crystal  space group  case  functional  remark  result  measured
ScIn3Al4N8  C2  neutral Sc-on-In antisite (site 2 of 2), 32-atom cell, from the pure elements  MACE-MPA-0+D3(BJ) (machine-learned potential)  -  formation energy E_f -3.24 eV  -
AlIn2GaN4  I-4  -  GFN1-xTB (tight binding)  -  bulk modulus 87 GPa  -
Ag5 In3  P3m1  neutral V_Ag (site 1 of 5), supercell size: 32 atoms  DFT-r2SCAN  -  N(E) within ~0.4 eV of E_F 0.319 states/eV per atom  -
Ge1 Mg2 Pb3 Se8 Sn2  C2/m  -  PET-OMat-S (machine-learned potential)  -  Hill-averaged shear modulus G_H 26.00 GPa; Young's modulus (Voigt–Reuss–Hill average) 66.55 GPa; highest zone-center phonon frequency of the computed cell 178.0 cm⁻¹; ΔE_mix vs. Cmmm MgPb₂SnSe₄ and Cmmm MgGe₂SnSe₄ 1.502 meV per atom; Poisson's ratio (Hill) 0.280; polycrystalline longitudinal elastic wave velocity v_l 3.671 km s⁻¹  -
C1 N2 O2 Y2(112̄0) surface  P3̄m1  5.5 Å thin film  HSE12  -  electron affinity (EA) 1.24 eV  -
Ni1 Pd1 Zn5  P4/mmm  -  DFT-HSE06  -  N(E) within ~0.4 eV of E_F 0.290 states/eV per atom  -
Mo1 O6 Rh2(001) surface  P4₂/mnm  13.5 Å thin film  HISS  doubtful: it includes the strain energy of another functional's geometry  surface energy 1.75 J m-2  -
Sb1 Si1 Te3  R3̄  sheet, 4 monolayers  optPBE-vdW  -  computed minimum direct band gap 0.657 eV  bulk Sb1 Si1 Te3 (R-3): band gap = 0.6 eV (powder, optical absorption edge)
corundum-type Mg₄Nb₂O₉  -  -  MACE-MPA-0 (machine-learned potential)  -  volume per atom 11.3 A^3/atom  volume = 10.79 Å³/atom (diffraction)
Ba1 Ga3 Pt1(100) surface  I4mm  11.2 Å thin film  PET-MAD-S 1.6 (machine-learned potential)  -  surface energy 0.84 J m-2  -
Se10 Sn4 Ti1  -  neutral V_Se (site 1 of 5) in a sheet, 30-atom supercell, elemental reference states  DFT-r2SCAN  -  formation energy E_f 1.16 eV  -
Pd3CuGa2  P4/mmm  -  DFT-PBEsol  -  E_f -0.50 eV per atom  -
F8 Ge2 V1  C2/m  neutral v_F (next to 1 V), supercell size: 33 atoms  DD-RSH-CAM  doubtful  computed largest eigenvalue gap in the neighborhood of the Fermi level 3.075 eV  -
Ge1 Lu2 O7 Si1  Cm  -  DFT-PBEsol  -  electron band mass 0.43 mₑ  -
AuAg2  Immm  -  DFT-PBEsol  -  N(E) within ~0.4 eV of E_F 0.269 states/eV per atom  -
C6 Cr23  Fm3̄m  -  revTPSS  doubtful: it includes the strain energy of another functional's geometry  E_f -0.11 eV per atom  formation enthalpy = -87.2 kcal/mol (298 K)
Ge1 Sc2 Se1  P4/mmm  -  DFT-r2SCAN  -  N(E) within ~0.4 eV of E_F 0.247 states/eV per atom; Hill-averaged shear modulus G_H 49.92 GPa; Young's modulus (Voigt–Reuss–Hill average) 125.3 GPa; C11 135.7 GPa; C12 86.55 GPa; C13 29.31 GPa  -
1T-titanium disulfide  -  Li_Ti, 1 out of 9  DFT-HSE06  doubtful: it includes the strain energy of another functional's geometry  ΔE_sub 5.82 eV  -
Nb1 Pd4(100) surface  I4/m  6.2 Å thin film  DFT (LDA)  doubtful: it includes the strain energy of another functional's geometry  surface energy 2.59 J m-2  -
Ca2 La1 Y1  P4mm  -  MS-PBEl  doubtful: it includes the strain energy of another functional's geometry  E_f 0.06 eV per atom  -
Fe1 H1 Ti1  Pmma  -  DFT-r2SCAN  doubtful: the cells may be in different spin or electronic states, so their differences needn't come from the stated change  lattice parameter a 4.225 Å; unit-cell parameter b 2.888 Å; c lattice constant 4.544 Å; calculated density 6.273 g cm⁻³  -
Ag2 In1 Y3(101) surface  P4/mmm  10.3 Å thin film  DFT-HSE06  -  work function φ 3.42 eV  -
B2 ScIr  -  neutral Sc_Ir, 32-atom cell, Ir-rich growth conditions  BEEF-vdW  -  formation energy E_f 4.45 eV  -
Sc5Co4Ga  P4/mmm  (101) surface, 9.2 Å film  DFT-HSE06  doubtful  work function φ 3.61 eV  -